Computed values

At the r2SCAN level, AgZn(SeO$_{4}$)$_{2}$ (space group C2/m, monoclinic) shows a max. atomic-sphere spin moment m$_{s}$ of 0.47 Bohr magnetons.
According to r2SCAN, La$_{5}$Cu$_{2}$Zn$_{5}$ (space group C2/m, monoclinic) has a DOS at E$_{F}$ of 0.95 per eV per atom.
According to r2SCAN+rVV10, LaIn$_{2}$SnTe$_{4}$ (space group P2/m, monoclinic) has a real part ε$_{1}$ of the complex permittivity for 633 nm light of 13 and an ε$_{2}$ at 633 nm of 19.
In the lab, CeAuSn (P63mc) shows a volume of 24.89 Å³/atom (diffraction). According to r2SCAN, CeAuSn (space group P6$_{3}$mc, hexagonal) has a volume of 25.4 Å^3/atom.
According to r2SCAN, Sc$_{4}$MgCu (space group P4/mmm, tetragonal) has a Mg-site V$_{zz}$ of -0.47 ×10²¹ V/m², a η$_{Q}$(Mg) of 0.00, a magnitude of the Mg quadrupole coupling constant of 2.24 MHz, a frequency of the uppermost Mg NQR line of 0.673 MHz, a Cu-site V$_{zz}$ of -0.42 ×10²¹ V/m² and a η$_{Q}$(Cu) of 0.00.
At the r2SCAN level, CaCoRuC$_{2}$ (space group I$\bar{4}$m2, tetragonal) shows a Ca 3d partial density of states at the Fermi level per eV per Ca atom of 0.18, a Co 3d partial density of states at the Fermi level per eV per Co atom of 0.52, a Ru 4d partial density of states at the Fermi level per eV per Ru atom of 0.41 and a C 2p partial density of states at the Fermi level per eV per C atom of 0.26.
According to r2SCAN+rVV10, Rb$_{2}$MgU$_{2}$S$_{6}$ (space group C2/m, monoclinic) has a net spin moment of 0.36 μB per atom.
At the r2SCAN level, Y$_{8}$ZnAl$_{2}$ (space group C2/m, monoclinic) shows an Y 4d partial density of states at the Fermi level per eV per Y atom of 0.90, a Zn 3d partial density of states at the Fermi level per eV per Zn atom of 0.013 and an Al 3p partial density of states at the Fermi level per eV per Al atom of 0.24.
According to r2SCAN+U, MnGe$_{2}$F$_{6}$ (space group P2$_{1}$/c, monoclinic) has a net spin moment of 0.00 μB per atom.
According to r2SCAN, Zr$_{2}$RuAg (space group P4/mmm, tetragonal) has a ΔE$_{f}$ of -0.32 eV per atom.
According to r2SCAN, Ag$_{2}$PSe$_{4}$ (space group Cmcm, orthorhombic) has a real part ε$_{1}$ of the complex permittivity for 633 nm light of 6.7 and an ε$_{2}$ at 633 nm of 0.99.
According to r2SCAN, Sc$_{4}$Co$_{3}$Cu (space group P4/mmm, tetragonal) has a shear modulus G of 55.8 GPa, a Young's modulus of 141 GPa, a Poisson's coefficient ν of 0.26, a crystallographic density D$_{x}$ of 5.47 g/cm3, a bulk modulus (K) of 98.6 GPa and a universal anisotropy index A^U of 0.02.
At the r2SCAN+U level, YMn2AlO2(BO3)2 (space group Pc) shows a 46 component of the elastic stiffness tensor in Voigt notation of -5.0 GPa.
According to r2SCAN+rVV10, Ag$_{2}$PbAuBr$_{8}$ (space group P2/m, monoclinic) has a volume of 30.4 Å^3/atom.
At the r2SCAN level, LaMg$_{4}$Ru (space group Pmma, orthorhombic) shows a shear modulus G of 22.8 GPa, a Young's modulus of 58.5 GPa, a Poisson's coefficient ν of 0.28, a crystallographic density D$_{x}$ of 3.98 g/cm3, a bulk modulus (K) of 44.0 GPa and a universal anisotropy index A^U of 2.1.
According to r2SCAN, Ti5Ta2Nb2 (space group P-1) has a 24 component of the elastic stiffness tensor in Voigt notation of 0.5 GPa, a 25 component of the elastic stiffness tensor in Voigt notation of 12.2 GPa, a 26 component of the elastic stiffness tensor in Voigt notation of -3.6 GPa, a 34 component of the elastic stiffness tensor in Voigt notation of 12.6 GPa, a 35 component of the elastic stiffness tensor in Voigt notation of -0.8 GPa and a 36 component of the elastic stiffness tensor in Voigt notation of -3.1 GPa.